How well do first-principles methods describe Cs4B9S9 (P-1)?

Volume: calculated: DFT (r2SCAN) 24.71 Å³/atom | lab: 23.97 Å³/atom (diffraction)